DFT results

Compound; Space group; System; Theory; Remark; Result; experiment
GeCSe4; Cc; -; MACE-MPA-0 (machine-learned potential); -; bulk modulus 13 GPa; -
Ni2MnHg; Fm-3m; on the lattice of Ni2MnIn; DFT (PBEsol); -; "density of states within about 0.2 eV of the Fermi level 0.682 states/eV per atom; mean Fermi velocity 4.245 10⁵ m/s; spin polarisation near the Fermi level -40.12 %; largest spin moment on one atom 3.534 μB"; -
hexagonal La2BiAlO6; P-6m2; lattice fixed to that of La2YAlO6; r2SCAN meta-GGA; -; "mean distance to the nearest neighbour 2.121 Å; mean distance from the Bi site to its 5 nearest neighbours 2.242 Å"; -
PbSi3C2Ge2; Cmm2; -1% uniaxial strain along [001]; GFN1-xTB (tight binding); -; "density of states within about 0.2 eV of the Fermi level 0.257 states/eV per atom; energy relative to the unstrained cell 0.694 meV/atom; uniaxial stress, positive in tension -1.098 GPa"; -
monoclinic Pt2NiPdGe2Si2; Pm; -; MACE-MPA-0 (machine-learned potential); -; energy of formation -0.51 eV per atom; -
trigonal ordered In0.5Ga0.5N; P3m1; +0.5% strain applied along the [0001] axis; DFT (PBEsol); -; calculated band gap 0.18 eV; In0.5Ga0.5N (alloy, wurtzite, P63mc): band gap = 1.75 eV (film, 295 K, optical absorption)
monoclinic Ga6P2As3Sb; Cm; +6.75% shear deformation between [100] and [010]; PBE0@PBE; doubtful: a single step from semilocal orbitals may not be sound here; calculated smallest direct gap 1.083 eV; -
ilmenite-type MgTiO3; -; at 2.5 gigapascals; DFT (PBE); -; calculated band gap 3.58 eV; MgTiO3 (R-3) at ambient pressure: band gap = 3.7 eV (298 K)
triclinic Li2H6SeSO10; P1; +0.8% (010) biaxial strain; DFT (PBEsol); -; "energy relative to the unstrained cell 0.188 meV/atom; mean in-plane stress, positive in tension 0.431 GPa"; -
monoclinic SnGe4Si; C2; +5.4% shear deformation between [100] and [010]; DFT (PBEsol); -; "mean distance to the nearest neighbour 2.467 Å; shortest distance from Sn to its first shell of neighbours 2.607 Å; longest distance from Sn to its first shell of neighbours 2.733 Å"; -
monoclinic ordered Cd0.25Hg0.25Zn0.5Te; Cm; -; PET-OMat-S (machine-learned potential); -; energy of formation -0.38 eV per atom; -
ZrSiC2; P3m1; P3m1 order with 38% unlike pairs; WC; doubtful: it includes the strain energy of another functional's geometry; energy relative to the P63mc order -28.92 meV/atom; -
trigonal ordered Sn0.25Ge0.75; P-3m1; +1.6% (0001) biaxial strain; GFN1-xTB (tight binding); without LO-TO splitting; top optical phonon 232 cm⁻¹; -
rhombohedral AgGaOSe; R3m; -; revTPSS; -; density of states within about 0.2 eV of the Fermi level 0.225 states/eV per atom; -
rhombohedral Nb3Mo3CoAg; R3; +1.5% (0001) biaxial strain; DFT (PBE); -; volume 16.4 Å³ per atom; -
TlI; -; two-dimensional structure, isotropic in-plane strain of +3%; PBE0@PBE; -; ionization potential 6.39 eV; -
orthorhombic TiSi2O6; C222; at 12 gigapascals; DFT (PBE); -; "lattice constant a 5.026 Å; lattice constant b 8.941 Å; lattice constant c 5.812 Å; density 2.543 g/cm³; mean distance to the nearest neighbour 1.625 Å"; -
Mn2FeNiP2; Pmc21; -; DFT (PBE); -; energy of formation -0.59 eV per atom; -
tetragonal Pb3ZrHf2O9; P4/mmm; -; r2SCAN meta-GGA; -; energy of formation -2.79 eV per atom; -
tetragonal MnCoGa2; I4/mmm; -2.25% uniaxial deformation along [001], cell otherwise fixed; DFT (PBEsol); -; "density of states within about 0.4 eV of the Fermi level 0.680 states/eV per atom; largest spin moment on one atom 2.447 μB; uniaxial stress, positive in tension -4.261 GPa"; -
MnP-type NiSi; -; -; AM05; doubtful: it includes the strain energy of another functional's geometry; energy of formation -0.59 eV per atom; formation enthalpy = -20.6 kcal/mol (298 K)
rhombohedral ordered ZnS0.6Se0.4; R3m; -; rSCAN; doubtful: it includes the strain energy of another functional's geometry; energy of formation -0.91 eV per atom; -
WC-type MoN; P-6m2; -; PW91; -; "density of states within about 0.2 eV of the Fermi level 0.534 states/eV per atom; mean Fermi velocity 6.369 10⁵ m/s"; -
cubic ordered Mg0.5Zn0.5Ga2O4; F-43m; -; DFT (PBEsol); -; calculated band gap 2.85 eV; Mg0.5Zn0.5Ga2O4 (alloy, Fd-3m): band gap = 4.75 eV (optical absorption)